Mg2ZnO3 (P-3m1) / r²SCAN / atomic volume 9.4 Å^3/atom
Ta5V3 (P4/mmm), -1% (001) biaxial strain / PET-OMat-S (machine-learned potential) / atomic volume 16.4 Å^3/atom
Pt3Ag5 (R-3m) / rMS-RPBEl / atomic volume 16.1 Å^3/atom
AsBa2BiO6 (Fm-3m) / DFT-LDA / atomic volume 14.2 Å^3/atom
AgCd2InS4 (I-42m) / r²SCAN / atomic volume 25.0 Å^3/atom
Ni6Ti7 (R-3m), +0.75% (0001) biaxial strain / HSE (remark: doubtful: the cell's symmetry or starting geometry may have kept it from a lower structure) / atomic volume 13.5 Å^3/atom
AlGaO2Sr6 (I4/mmm) / r²SCAN / atomic volume 27.2 Å^3/atom
scrutinyite (lead(IV) oxide), uniaxial [001] strain of -1.6% / r²SCAN / atomic volume 13.7 Å^3/atom [experiment: unstrained PbO2 (Pbcn): volume 13.49 Å³/atom (diffraction)]
CrB-type niobium monoboride, uniaxial [100] strain of -1% / r²SCAN / atomic volume 11.3 Å^3/atom [experiment: unstrained NbB (Cmcm): volume 11.39 Å³/atom (diffraction)]
Al2Ni8P (Immm) / GGA-PBEsol / atomic volume 11.1 Å^3/atom
CaInRhSn (Cmc21), pressurized to 2 GPa / PET-MAD-S 1.6 (machine-learned potential) / atomic volume 21.5 Å^3/atom
stannous oxide (Pnma) / rev-vdW-DF2 / atomic volume 19.2 Å^3/atom [experiment: SnO (P4/nmm): volume 17.48 Å³/atom (diffraction)]
AgBaLuS3 (Cmcm), -1% (001) biaxial strain / GGA-PBEsol / atomic volume 22.4 Å^3/atom
SSe3SnZr (Cm), -0.8% (100) biaxial strain / r2SCAN+D3(BJ) / atomic volume 25.3 Å^3/atom
Se4WZn (P21212) / PET-OMAD-S (machine-learned potential) / atomic volume 21.9 Å^3/atom
AsBaRu (P4/nmm) / r2SCAN+D3(BJ) / atomic volume 28.4 Å^3/atom